[OFR2] ordered Ag2FeSnSe3.5S0.5 (#6), at 2 GPa: largest spin moment on one atom = 3.197 μB
[PBEsol] Mn4Fe3Ni (Fmmm): volume = 10.8 Å³ per atom
[HSE06] CuAuK2Se2 (#12), -0.75% biaxial strain in the (010) plane: calculated band gap = 2.30 eV
[r2SCAN] In3Zr (#139): density = 8.068 g/cm³, mean distance to the nearest neighbour = 3.011 Å, lattice constant a = 4.258 Å, lattice constant c = 9.893 Å, mean distance from the In site to its 12 nearest neighbours = 3.179 Å; vs observed: a = 4.238, c = 9.786 Å
[PBEsol] Ti6Fe5Al (Immm), at 4 GPa: volume = 12.6 Å³ per atom
[r2SCAN] AlNi7 (#139): magnetic moment = 0.44 μB per atom
[BEEF-vdW] Ni8Co4Fe (#12), at 2 GPa: density of states within about 0.4 eV of the Fermi level = 1.092 states/eV per atom, spin polarisation near the Fermi level = -67.35 %, largest spin moment on one atom = 2.641 μB
[LDA] NiZn7 (#225): volume = 12.1 Å³ per atom
[vdW-DF-C09] Ni5Au3 (#119), no spin (remark: doubtful: it includes the strain energy of another functional's geometry): energy relative to the ferromagnetic start = 23.19 meV per Ni atom
[r2SCAN] GaAg2PdSc4 (#166): formation energy = -0.56 eV per atom
[r2SCAN] Zr5S4 (I4/m), +0.75% biaxial strain in the (001) plane: density of states within about 0.2 eV of the Fermi level = 0.712 states/eV per atom, energy relative to the unstrained cell = 1.038 meV/atom, mean in-plane stress, positive in tension = 1.102 GPa
[v2-sregTM] Hg2Pb3S4Se (#119): electron effective mass = 0.66 electron masses
[WC] WZnO4 (#13): volume = 11.0 Å³ per atom; vs observed: volume = 11.07 Å³/atom (293 K, diffraction)
[DD-RSH-CAM] C20H8N2S4 (#14), at 1 GPa: calculated band gap = 3.46 eV
[r2SCAN] Sn3SiC (Ima2): volume = 20.9 Å³ per atom
[r2SCAN+D3(BJ)] Zr4In2AlGa (Cmmm), -1% biaxial strain in the (001) plane: energy relative to the unstrained cell = 2.910 meV/atom, mean in-plane stress, positive in tension = -2.205 GPa